Calculated properties

At the DFT-LDA level, Hf3ZrO8 (space group P-4m2) shows a theoretical band gap of 4.11 eV.
According to GGA-PBE, a sheet of Bi2STe2 has a theoretical band gap of 1.14 eV.
At the GW (G0W0@PBE) level, zinc-blende BP (space group F-43m, no. 216) shows a theoretical band gap of 1.90 eV. Experimentally, it has a band gap of 2.1 eV.
At the HSEsol level, BiCl3 (space group Pm-3m, no. 221) ((001) plane strained biaxially by +2%, remaining dimensions unchanged) shows a theoretical band gap of 1.63 eV.
According to HSE06@PBE, SiO2 (space group C2221, no. 20) ((001) in-plane biaxial strain of +1%) has a theoretical band gap of 7.47 eV. When unstrained SiO2 (amorphous, fused silica) is measured, the band gap is 9.0 eV (298 K).
At the PBE+D3(BJ) level, In5Ga3Se6S2 (space group P3m1, no. 156) (uniaxial [0001] strain of +0.8%) shows a theoretical band gap of 0.58 eV.
At the HSE06@PBE level, InGa3O6 (space group R3, no. 146) shows a theoretical band gap of 3.37 eV. Measurements on (In0.25Ga0.75)2O3 (alloy) find a band gap of 4.55 eV (film).
According to rSCAN, Y2GeSiO7 (space group Cm, no. 8) has a theoretical band gap of 5.12 eV.
According to HSE03, GeSiN2O (space group Cm) has a theoretical band gap of 4.85 eV.
According to GW (G0W0@PBE), α-SnSe (space group Pnma, no. 62) ([001], [100] shear strain component = +2.25%) has a theoretical band gap of 0.76 eV. Measurements on unstrained SnSe (orthorhombic, Pnma) find a band gap of 0.9 eV.
According to RPBE, Na2LiS3 (space group Amm2, no. 38) ((001) plane strained biaxially by +2%, remaining dimensions unchanged) has a theoretical band gap of 0.66 eV.
At the PBEsol0 level, Ba2ZrTiO6 (space group P4/mmm, no. 123) (uniaxial strain ∥ [001]: +3%, transverse dimensions constant) shows a theoretical band gap of 3.89 eV. When unstrained Ba2ZrTiO6 (alloy, Pm-3m) is measured, the band gap is 3.3 eV (diffuse reflectance).
According to HSE06@PBE, cubic perovskite NaMgF3 has a theoretical band gap of 8.26 eV.
According to r²SCAN, ScB2As3 (space group P-3m1, no. 164) (at a pressure of 4.5 GPa) has a theoretical band gap of 0.00 eV.
According to HSE06@PBE, MgCdSSe (space group R3m) has a theoretical band gap of 2.61 eV.
At the PBE+D3 level, β-Sn3N4 (space group P63/m, no. 176) shows a theoretical band gap of 0.27 eV. Measurements on Sn3N4 (γ, spinel, Fd-3m) find a band gap of 1.6 eV (direct, approximate).
At the HSE06@PBE level, Ba2InNbO6 (space group P4/mmm, no. 123) shows a theoretical band gap of 1.99 eV.
At the SCAN level, In3Ga (space group Cmmm, no. 65) shows a theoretical band gap of 0.00 eV.
According to r2SCAN+rVV10, AuSb2GaSe5 (space group P3m1, no. 156) has a theoretical band gap of 0.00 eV.
According to HSEsol, KYS2 (space group R-3m, no. 166) has a theoretical band gap of 3.26 eV. Experimentally, KYS2 (R-3m) has an optical gap of 4.01 eV (at room temperature, from photoluminescence excitation spectra, on an Eu-doped single crystal).
At the HSEsol level, a two-dimensional structure of ScSbSe3 shows a theoretical band gap of 1.55 eV.
According to GGA-PBEsol, YLaCo2Si2 (space group P4mm, no. 99) (at a pressure of 4 GPa) has a theoretical band gap of 0.00 eV.
According to optB86b-vdW, khatyrkite (Al2Cu) has a theoretical band gap of 0.00 eV. Measurements on it find a band gap of 0 eV (Al2Cu type, a metal, no gap).
At the HSE level, CdS (space group P63mc, no. 186) shows a theoretical band gap of 2.11 eV. Experiment gives CdS (phase not stated) a band gap of 2.42 eV (direct, bulk).
According to HSE, MgCdTe2 (space group R3m, no. 160) ((0001) in-plane biaxial strain of +1.5%) has a theoretical band gap of 2.04 eV.
According to DFT-LDA, CsSrCl3 (space group Cm, no. 8) has a theoretical band gap of 4.93 eV.
At the GLLB-SC level, a two-dimensional structure of LiBiBr4 (biaxial in-plane strain ε = -0.5%) shows a theoretical band gap of 4.39 eV.
According to GGA-PBE, orthorhombic BaCl2 has a theoretical band gap of 5.15 eV.
According to GGA-PBEsol, SrPbZr2O6 (space group Pmm2, no. 25) ((010) in-plane biaxial strain of -1.6%) has a theoretical band gap of 3.30 eV.
At the HSE06@PBE level, AgCl (space group P63mc) shows a theoretical band gap of 2.62 eV. As measured, AgCl (Fm-3m) has a band gap of 3.0 eV.
According to GW (G0W0@PBE), ScAl3N4 (space group Pm-3m, no. 221) (at a pressure of 4 GPa) has a theoretical band gap of 3.55 eV.
At the GGA-PBEsol level, Ba2SrTi3O9 (space group Cmmm, no. 65) (uniaxial [100] strain of +1.2%) shows a theoretical band gap of 1.74 eV.